| Compound | Symmetry | measured | Method | Resistivity at 300 K [μΩ cm] |
|---|---|---|---|---|
| Zr4BeB7 | P-6m2 | - | PBEsol | 9.5 |
| KNaTaWO6 | R3m | - | PBEsol | 17.8 |
| WRe3C2 | P-6m2 | - | r²SCAN | 16.7 |
| YCoGe2 | Cmcm | - | r²SCAN | 21.0 |
| ScTi2B4C | R-3m | - | r²SCAN | 12.7 |
| ScHfInN | P-6m2 | - | PBEsol | 12.2 |
| Ti2V3C5 | R-3m | - | r²SCAN | 68.3 |
| Li4B3C5 | Pmm2 | - | r²SCAN | 9.8 |
| YNiZnSi2 | I-4m2 | - | r²SCAN | 12.3 |
| CsNa8Br | R3m | - | r²SCAN | 13.1 |
| Zr4BeB3N2 | R3m | - | r²SCAN | 22.4 |
| dysprosium bismuthide (DyBi) | Fm-3m | resistivity = 40.2 μΩ cm (single crystal, 300 K, four-probe ac) | r²SCAN | 24.5 |
| Ni3PtAl4 | P4/mmm | - | r²SCAN | 11.4 |
| Cr2AlB2 MAB phase | - | - | PBEsol | 9.4 |
| NaPt2Be2 | I4/mmm | - | r²SCAN | 21.4 |
| Y5RhAu9 | Cm | - | PBEsol | 24.9 |
| C54 titanium disilicide | - | resistivity = 15 μΩ cm (bulk) | r²SCAN | 11.1 |
| WNi4 | I4/m | - | r²SCAN | 26.4 |
| ScMg9N2 | R3m | - | r²SCAN | 10.9 |
| TbNi2Al3 | P6/mmm | - | r²SCAN | 19.5 |
| Pt3B2 | R-3c | - | r²SCAN | 10.0 |
| ScTiB4 | P6/mmm | - | PBEsol | 6.5 |
| Mg2TiAlB8 | P6/mmm | - | PBEsol | 7.9 |
| Nb10C7 | C2/m | - | r²SCAN | 71.4 |
| Dy6Ga3Sn7 | P-6 | - | PBEsol | 25.1 |
| Sr3Rh | C2/m | - | r²SCAN | 22.2 |
| V3Mo2Tc3 | Pmmm | - | r²SCAN | 7.7 |
| RbCu6As2 | I4/mmm | - | r²SCAN | 27.4 |
| LiZnGe | P-6m2 | - | r²SCAN | 18.4 |
| Pd3Au2Cd | C2/m | - | r²SCAN | 3.4 |
| CsTi3Bi5 | P6/mmm | - | PBEsol | 26.3 |
| LiCuAs | F-43m | - | r²SCAN | 10.1 |